First-principles data

PBE gives the intermetallic LiCu₂Cd(101̄0) surface (P6₃/mmc) (3.7 Å film) a work function of 4.3 eV.

optB88-vdW gives the intermetallic RuNi₃(100) surface (Pmmn) (8.2 Å film) a work function of 5.2 eV.

optB88-vdW gives the intermetallic Ti₂AgIn(110) surface (P4mm) (9.3 Å film) a work function of 4.0 eV.

LDA gives the (010) surface of RbKRe4As4 (C2/m) (7.9 Å film) a work function of 4.4 eV.

r2SCAN gives the (010) surface of IrTe2 (C2/m) (6.0 Å film) a work function of 5.0 eV. When IrTe2 (P-3m1) is measured, the work function is 5.3 eV (single crystal, (001) face, 298 K, photoemission secondary-electron edge).

r2SCAN+SOC gives the (110) surface of ThSi2 (I41/amd) (5.8 Å film) a work function of 3.7 eV.

PBE predicts that the Sr₂Ag₂AsPb(112̄0) surface (P6̄m2) (7.1 Å film) has a work function of 3.7 eV.

LDA gives a 2D slab of NbSTe (R3m) (3 layers) (remark: doubtful) a work function of 5.1 eV.

PBE predicts that a (001) thin film of cobalt (Co) (about 14 Å thick) has a work function of 4.6 eV.

PBEsol predicts that the (010) surface of hafnium tungsten titanium carbide Hf₂WTiC₄ (C2/m) (7.9 Å film) has a work function of 3.8 eV.

vdW-DF2 gives a (100) thin film of titanium monoselenide (TiSe) (about 10 Å thick, with B for the outermost Se) a work function of 5.0 eV.

PBE gives the (001) surface of sodium thulium oxide NaTmO₂ (I4₁/amd) (7.7 Å film) a work function of 3.8 eV.

PBE gives a (100) thin film of cobalt nickel silicide CoNi₃Si₄ (about 8 Å thick (on the ordered crystal's own axes), with Ge for the outermost Si) a work function of 4.9 eV.

vdW-DF2 gives the (001) surface of HfPtSi (Pnma) (18.7 Å film) a work function of 4.1 eV.

LDA predicts that a 2D slab of beta-molybdenum ditelluride (1 layer) has a work function of 4.7 eV. When MoTe2 (1T' (monoclinic), P21/m) is measured, the work function is 4.5 eV (film, UPS).

PBEsol predicts that the (100) surface of palladium nickel silicide PdNiSi₂ (Pmn2₁) (6.8 Å film) has a work function of 4.7 eV.

PBE gives the AlTaCSi(112̄0) surface (R3m) (7.6 Å film) a work function of 4.1 eV.

PBEsol predicts that the (001) surface of titanium ditelluride (TiTe₂) (Fd3̄m) (5.4 Å film) has a work function of 4.9 eV. In experiments on TiTe2 (1T-CdI2 type, P-3m1), the work function is 5.5 eV ((001) face, very-low-energy electron diffraction).

PBE gives the (100) surface of Co2ZrSi2 (I4/mmm) (7.4 Å film) a work function of 4.5 eV.

PBE gives the (10-10) surface of α-NiS (P63/mmc) (14.9 Å film) a work function of 5.4 eV.

r2SCAN gives the intermetallic Ir₄Cd(101̄1) surface (R3̄m) (9.5 Å film) a work function of 4.8 eV.

PBEsol gives the (110) surface of yttrium scandium nitride YScN₂ (P4/mmm) (11.7 Å film) a work function of 3.3 eV.

revPBE gives the (110) surface of MoGeSi (I4mm) (11.6 Å film) a work function of 4.2 eV.

optB88-vdW predicts that a (001) thin film of dicopper antimonide (Cu₂Sb) (about 12 Å thick, with As for the outermost Sb) has a work function of 4.6 eV.